1. NiCoSi [Pnma]: rVV10 volume 11.0 Å^3/atom
2. orthorhombic AlB7P8 [#42]: r2SCAN+rVV10 (remark: doubtful: it includes the strain energy of another functional's geometry) formation energy per atom 0.05 eV per atom
3. 2H-CuAlO2 [P63/mmc]: PBE+D3(BJ)+U volume 9.9 Å^3/atom; vs expt.: volume 9.99 Å³/atom (diffraction)
4. ZrTiO4 [P-4m2], at 2 GPa: DFT (PBE) (remark: doubtful) directional harmonic mean hole mass ⟨1/m_h*⟩⁻¹ 1.216 m0
5. rhombohedral barium titanium nickel antimonide (BaTiNi2Sb2) [#160], +2% [0001] uniaxial strain, lateral dimensions fixed: DFT (PBEsol) electronic density of states near the Fermi level (within about 0.2 eV) 0.483 states/eV per atom, total energy per atom referenced to zero strain 2.620 meV per atom, uniaxial tensile stress (negative in compression) 1.952 GPa
6. ordered W0.5Mo0.5SSe, 2D sheet: GFN1-xTB (tight binding) calculated direct band gap 1.697 eV
7. orthorhombic vanadium tantalum germanide (VTaGe4) [#26], +2% axial strain in the [001] direction: SevenNet-0 (machine-learned potential) volume 16.4 Å^3/atom
8. ordered In0.5Ga0.5Se, 2D sheet, +1.5% in-plane biaxial strain: DFT (PBE) (remark: doubtful) EA 4.73 eV
9. orthorhombic strontium phosphide (Sr3P4) [#43]: DFT (PBEsol) formation energy per atom -1.00 eV per atom
10. ordered Zr0.5Ti0.5SeTe, 2D sheet, +0.75% in-plane biaxial strain: DFT (PBE) total energy per atom referenced to zero strain 1.004 meV per atom, average in-plane stress (tensile positive) 0.527 N/m
11. trigonal Pd-Au-Cu-Sn compound Pd3Au2CuSn6 [#164]: RPBE calculated band gap E_g 0.00 eV
12. GePbCSn [Pmm2]: PET-MAD-S 1.6 (machine-learned potential) (remark: doubtful: it relaxed to a cell whose proportions differ from the given one's by over 8%) volume 23.4 Å^3/atom
13. cubic OSZr: PET-MAD-S 1.6 (machine-learned potential) lowest optical-branch frequency at the BZ center (negative for an imaginary mode) 140.6 cm^-1
14. monoclinic ordered GeS0.25Se0.25Te0.5 [#6], (001) in-plane biaxial strain of -1.6%: rev-vdW-DF2 volume 24.5 Å^3/atom
15. ordered GeS0.5Se0.5, 2D sheet: AM05 ionization potential 4.71 eV
16. HfZr3O8 [Amm2], +0.75% biaxial strain in the (001) plane: DFT-LDA calculated band gap E_g 3.87 eV
17. orthorhombic Ge2MoNbSi2 [#22], -1.5% axial strain in the [100] direction: DFT (PBE) volume 15.0 Å^3/atom
18. rhombohedral Li2NbO6Sb [#148]: WC average electron effective mass 0.70 m0
19. Ca2FeSi3 [P6/mmm]: DFT (PBE) magnetic moment 0.46 μB per atom
20. rock-salt INa, (111) in-plane biaxial strain of -0.5%: DFT (PBE) average electron effective mass 0.28 m0
21. hexagonal Cr-Mn-Pt compound Cr3Mn3Pt2 [#187], lattice parameters set to Mo3Mn3Pt2 values: DFT (PBEsol) (remark: doubtful) calculated band gap E_g 0.00 eV
22. tetragonal ordered Hf2ZrSi0.5Ge0.5O8 [#115]: DFT (PBE) average electron effective mass 0.55 m0
23. cubic ordered Zn0.25Cd0.75Te [#215], -1.2% axial strain in the [110] direction: DFT-LDA lowest optical-branch frequency at the BZ center (negative for an imaginary mode) 36.87 cm^-1
24. cubic hafnium vanadium oxide (HfV2O7) [#205], (111) in-plane biaxial strain of +1.6%: PET-OMat-S (machine-learned potential) volume 18.4 Å^3/atom; vs expt.: unstrained HfV2O7 (Pa-3): volume 16.77 Å³/atom (diffraction)
25. orthorhombic yttrium scandium aluminum nitride (YSc3Al2N6) [#25]: PET-MAD-S 1.6+D3(BJ) (machine-learned potential) lowest optical-branch frequency at the BZ center (negative for an imaginary mode) -182.0 cm^-1
26. trigonal cadmium zinc oxide (Cd5ZnO6) [#164]: RPBE+D3 calculated band gap E_g 0.00 eV; vs expt.: Cd5ZnO6 (alloy, Fm-3m): band gap 1.09 eV (film, ARPES)
27. trigonal C4Mo3Si2Zr3 [#164]: DFT (PBE) mass density 6.876 g/cm3, average nearest-neighbour interatomic distance 2.281 Å, length of lattice vector a 3.214 Å, cell parameter along the c axis 17.97 Å, d_avg (Zr site to first-shell neighbours) 2.293 Å
28. zinc-blende AsB, (001) in-plane biaxial strain of +1%: SCAN total energy per atom referenced to zero strain 2.540 meV per atom, mean in-plane normal stress in the tension-positive convention 3.207 GPa
29. orthorhombic lithium indium lead oxide (LiInPb2O6) [#25]: MACE-MPA-0 (machine-learned potential) formation energy per atom -1.17 eV per atom
30. tetragonal yttrium scandium nitride (YSc4N5) [#87], (110) in-plane biaxial strain of -2%: PET-MAD-S 1.6 (machine-learned potential) total energy per atom referenced to zero strain 13.76 meV per atom, mean in-plane normal stress in the tension-positive convention -9.485 GPa
31. MgCdS2 [R-3m], +1.5% biaxial strain in the (0001) plane, other dimensions held: DFT-LDA average electron effective mass 0.26 m0
32. monoclinic molybdenum tin sulfide (MoSn2S6) [#12], -1% axial strain in the [100] direction: r2SCAN+rVV10 magnetic moment 0.20 μB per atom